DFT results

NaHg3 (space group Pm-3m) by DFT-PBEsol → volume 23.3 Å³ per atom
rhombohedral TiTaNb2Co8 (space group R3m, no. 160), -1.5% biaxial strain in the (0001) plane by DFT-PBEsol → volume 11.8 Å³ per atom
tetragonal K3Cl2Br (space group I4/mmm, no. 139) by DFT-PBEsol → volume 32.1 Å³ per atom
Ni2GeSi (space group P21/m), -2% biaxial strain in the (001) plane by DFT (LDA) → volume 11.8 Å³ per atom
trigonal WMoAl10 (space group P312, no. 149), at 16 GPa by DFT (r2SCAN) → volume 13.7 Å³ per atom
rhombohedral Si2CGe (space group R3m, no. 160), +4.5% biaxial strain in the (0001) plane by DFT-PBE → volume 17.5 Å³ per atom
orthorhombic BaLaCrO4 (space group Cmcm, no. 63) by PBE+U → volume 14.5 Å³ per atom
A-type Y2O3 (space group P-3m1) by LAK → volume 13.9 Å³ per atom [experiment: Y2O3 (Ia-3): volume = 14.81 Å³/atom (diffraction)]
rutile titania, +1.5% biaxial strain in the (110) plane by Buckingham (force field) → volume 10.4 Å³ per atom [experiment: unstrained TiO2 (P42/mnm): volume = 10.38 Å³/atom (diffraction)]
BaPSe3 (space group P21/c), +1.6% uniaxial strain along [001] by DFT-PBE → volume 30.2 Å³ per atom [experiment: unstrained BaPSe3 (P21/c): volume = 28.68 Å³/atom (diffraction)]
chalcopyrite copper gallium ditelluride (space group I-42d, no. 122) by DFT-PBE → volume 28.3 Å³ per atom
monoclinic TaNbSe5 (space group Pm, no. 6) by DFT-PBEsol → volume 27.6 Å³ per atom